Computed values

According to PET-OMAD-S (machine-learned potential), monoclinic HfZrB (space group P21/m, no. 11) (ordered, space group P21/m, 64% unlike pairs) has an aggregate shear-wave velocity V_S of 2.347 km s⁻¹ and a Debye temperature Θ_D from the average sound velocity of 308.9 K.
According to SevenNet-l3i5 (machine-learned potential), LaMnRuP2 (space group F222) has an enthalpy of formation of -1.0 eV per atom.
At the PET-MAD-S 1.6 (machine-learned potential) level, MgSnCl6 (space group P312) (remark: without LO-TO splitting) shows an ω_max(Γ) of 305 1/cm.
At the PET-OMat-S (machine-learned potential) level, monoclinic ZnTi2Te4 (space group C2/m, no. 12) shows a K_0 of 44 GPa.
According to GGA-PBEsol, tetragonal UAsTe (space group P4/nmm, no. 129) has a unit-cell edge length a of 4.072 angstrom, a unit-cell parameter c of 8.653 angstrom, a density of 10.20 g/cc, an average nearest-neighbor distance ⟨d_NN⟩ of 2.968 angstrom, a shortest bond length from As to its first coordination sphere of 2.879 angstrom and a maximum distance from As to its first-shell neighbors of 2.958 angstrom. When it is measured, a = 4.167, c = 8.764 Å (diffraction). When UAsTe (UGeTe type, I4/mmm) is measured, the density is 9.836 g/cm³ (X-ray diffraction).
According to GGA-PBEsol, cubic NiGe2 (space group Fm-3m, no. 225) (remark: without LO-TO splitting) has an ω_max(Γ) of 210 1/cm.
According to r²SCAN, trigonal VTi2Si3C6 (space group P3m1, no. 156) has a volume of 11 Å3/atom.
At the PET-MAD-S 1.6 (machine-learned potential) level, Au2CuTiTe4 (space group I-42m) shows a modulus of rigidity (Hill average) of 4.29 GPa, a Young's modulus E in the Hill approximation of 12.57 GPa, an elastic constant C11 of 62.73 GPa, an elastic constant C12 of 61.10 GPa, an elastic constant C13 of 53.40 GPa and an elastic constant C33 of 64.24 GPa.
At the MACE-MPA-0 (machine-learned potential) level, rhombohedral Cd6SnSSe6 (space group R3m, no. 160) shows an enthalpy of formation of -0.5 eV per atom.
At the GGA-PBEsol level, rhombohedral Fe5Al2C3 (space group R-3m, no. 166) shows a volume of 10 Å3/atom.
At the r2SCAN+D3(BJ) level, hexagonal AsS (space group P63mc, no. 186) shows a N(E) within ~0.2 eV of E_F of 0.782 states/eV per atom, a ⟨v_F⟩ of 3.853 10⁵ m/s and a structural energy difference relative to the C2/c form of 611.8 meV/atom.
At the HSE12s+SOC level, triclinic C11H12FIN4O3 (space group P1, no. 1) (under 2 GPa) (remark: doubtful) shows an average electron effective mass of 1.45 m_e.
According to PBEsol+DMFT, tetragonal BeFeSi (space group I4mm, no. 107) has a highest long-lived on-site d-electron moment in the paramagnetic (PM) phase of 0.000 μB and a maximum instantaneous local moment of a d shell of 1.534 μB.
At the PBE0-1/3 level, monoclinic AgAuCl4 (space group C2/m, no. 12) (constrained to the AgAuBr4 lattice) shows a computed minimum vertical band gap of 3.708 eV and a median energy of optical transitions of 10.03 eV.
At the GGA-PBEsol level, Ca2AgGe2 (space group C2/m) shows an enthalpy of formation of -0.6 eV per atom.
According to HSE, hexagonal FeGe (space group P6/mmm, no. 191) has a computed E_gap of 0.0 eV. Measurements on it find a band gap of 0 eV (hexagonal kagome (CoSn type), metallic, no gap).
At the GGA-PBEsol level, cubic Sr2RuAlO6 (space group Fm-3m, no. 225) (remark: not the ground state) shows a N(E) within ~0.2 eV of E_F of 0.313 states/eV per atom, an electron spin polarization in an energy window around E_F of 11.66 % and a max. atomic spin moment m_s of 1.200 μB.
At the HSEsol level, hexagonal Co3N ((10-10) biaxial strain, ε = -0.8%) shows a max. atomic spin moment m_s of 1.461 μB.
At the AM05 level, La2YScO6 (space group P-6m2) shows a volume of 19 Å3/atom.
At the LDA level, cubic CH4 (space group I-43m, no. 217) (under 0.5 GPa) shows an average electron effective mass of 0.63 m_e.
According to GGA-PBEsol, PdAu2In (space group P3m1) (-1.5% uniaxial strain along [11-20]) has a computed E_gap of 0.0 eV.
At the MACE-MPA-0 (machine-learned potential) level, MoCo2Ti (space group I4/mmm) shows a lowest ω_opt(Γ) (< 0 if imaginary) of 123.2 1/cm.
At the WC level, orthorhombic BaAg2SiS3Se (space group Cmm2, no. 35) shows a volume of 23 Å3/atom.
At the LDA level, rhombohedral HgIrF6 (space group R-3, no. 148) shows an enthalpy of formation of -1.9 eV per atom.
At the PBEsol+SOC level, orthorhombic KUCuTe3 (space group Cmcm, no. 63) shows a N(E) within ~0.4 eV of E_F of 0.925 states/eV per atom, a max. atomic spin moment m_s of 1.714 μB and a largest magnitude of the atomic orbital moment μ_L of 2.500 μB.
At the BEEF-vdW level, trigonal KNaPH (space group P3m1, no. 156) shows an enthalpy of formation of -0.3 eV per atom.
According to r2SCAN+SOC, Ti2ZrRuN4 (space group P-6m2) (at 6 GPa) has a volume of 10 Å3/atom.
At the r2SCAN+D3(BJ) level, gray As (space group R-3m, no. 166) (uniaxial strain ε = +1% along [1-100]) shows a strain energy of 0.542 meV/atom and a uniaxial stress σ (positive in tension) of 0.938 GPa.
At the r2SCAN-L level, orthorhombic Co2Zn2CdSn (space group Amm2, no. 38) shows a N(E) within ~0.2 eV of E_F of 0.527 states/eV per atom.
At the SevenNet-0 (machine-learned potential) level, hexagonal CdSc2HfO6 (space group P-6m2, no. 187) shows a K_0 of 125 GPa.
At the HSE level, orthorhombic tridymite (SiO2) (space group C2221) shows a unit-cell edge length a of 5.028 angstrom, a b-axis lattice constant of 8.853 angstrom, a unit-cell parameter c of 8.352 angstrom, a density of 2.147 g/cc and an average nearest-neighbor distance ⟨d_NN⟩ of 1.606 angstrom. As measured, it has a = 5.034, b = 8.755, c = 8.212 Å (diffraction, on the paper's own axes) and a density of 2.26 g/cm³ (α-tridymite).
At the PET-MAD-S 1.6 (machine-learned potential) level, orthorhombic CsTlF2 (space group Amm2, no. 38) (remark: without LO-TO splitting) shows an ω_max(Γ) of 254 1/cm.